DFT results

Compound & Space group & Case & Theory & Remark & Result & experimental value \\
\hline
SrMoF$_6$ & C2/m, monoclinic & ε$_{biax}$ = +1.5% in the (100) plane & HSE03 & - & max. atomic spin moment m$_s$ 1.253 μ_B & - \\
AcCuSO$_6$ & P312, trigonal & - & r²SCAN+rVV10 & - & max. atomic spin moment m$_s$ 0.973 μ_B & - \\
CdMnTe$_2$ & Pmm2, orthorhombic & - & TASK & not the ground state & max. atomic spin moment m$_s$ 4.569 μ_B & - \\
FeSi-type manganese monosilicide & - & - & HSEsol & - & max. atomic spin moment m$_s$ 1.229 μ_B & ordered moment = 0.4 μB (B20, for Mn, approximate, low-temperature helical phase) \\
copper(II) selenite (CuSeO$_3$) & P$\bar{1}$, triclinic & - & HSE03 & not the ground state & max. atomic spin moment m$_s$ 0.746 μ_B & CuSeO3 (monoclinic, P21/c): ordered moment = 0.46 μB (for Cu, 1.5 K, neutron diffraction) \\
Sr2CoZnO2Se2 & P3m1 & -1.5% uniaxial strain along [11-20], other dimensions held & GGA-PBEsol & not the ground state; doubtful: the k-mesh, or the interpolation on it, may be too coarse & max. atomic spin moment m$_s$ 2.101 μ_B & - \\
CuAgSe$_4$O$_{10}$ & P$\bar{1}$, triclinic & - & HISS & - & max. atomic spin moment m$_s$ 0.773 μ_B & - \\
SrPbFeNbO$_6$ & F$\bar{4}$3m, cubic & - & OFR2 & not the ground state & max. atomic spin moment m$_s$ 4.002 μ_B & - \\
SrRuTeO$_6$ & P312, trigonal & at p = 20 GPa & vdW-DF2 & - & max. atomic spin moment m$_s$ 1.437 μ_B & - \\
CaMnF$_6$ & R$\bar{3}$, rhombohedral & ε = -4.5% along [0001], all other strain components zero & HSE06 & - & max. atomic spin moment m$_s$ 2.643 μ_B; strain-induced change in total energy 4.100 meV atom⁻¹; uniaxial stress (tension positive) -1.836 GPa & - \\
thortveitite-type cobalt(II) pyrophosphate & - & - & optB88-vdW+U & - & max. atomic spin moment m$_s$ 2.789 μ_B & - \\
LiRuCl6 & P-1 & - & HSE06 & - & max. atomic spin moment m$_s$ 2.046 μ_B & - \\
CaLa$_2$VO$_6$ & R$\bar{3}$, rhombohedral & - & LDA & - & max. atomic spin moment m$_s$ 0.871 μ_B & - \\
Mn4Co4BiSb3 & P-43m & on the lattice of Mn4Rh4BiSb3 & r²SCAN & doubtful: the cells may be in different spin or electronic states, so their differences needn't come from the stated change & max. atomic spin moment m$_s$ 4.123 μ_B & - \\
Ce3GaN & Pm-3m & - & PBEsol+SOC & - & max. atomic spin moment m$_s$ 0.483 μ_B; highest atom-resolved orbital moment m$_L$ in absolute value 0.246 μ_B & - \\
Ni$_4$SnSiO$_8$ & F$\bar{4}$3m, cubic & at p = 8 GPa & DD-r²SCANH & - & max. atomic spin moment m$_s$ 1.705 μ_B & - \\